According to PBEsol+D3, copper germanium selenide [Cc] (remark: doubtful: the gap is so narrow that the bands may be crossed or inverted) has a calculated smallest direct gap of 0.098 eV. As measured, Cu2GeSe3 (Cc) has a band gap of 0.81 eV (300 K, optical absorption edge). According to B1WC, tin disulfide [R-3m] (-1.2% uniaxial strain parallel to [1-100]) has a calculated smallest direct gap of 2.358 eV. When unstrained SnS2 (CdI2 type (C6), P-3m1) is measured, the smallest direct gap is 2.88 eV (direct transition, optical absorption). At the rVV10 level, C10H24Cu2N4O8 [P-1] (at a pressure of 1 GPa) (remark: not the ground state) shows a calculated smallest direct gap of 0.708 eV. According to HSE06, BaHfO6P2 [R-3m] (same cell size and shape as BaB2HfO6) (remark: doubtful: a control may not isolate what it is meant to, or may not be quite as described) has a calculated smallest direct gap of 4.671 eV.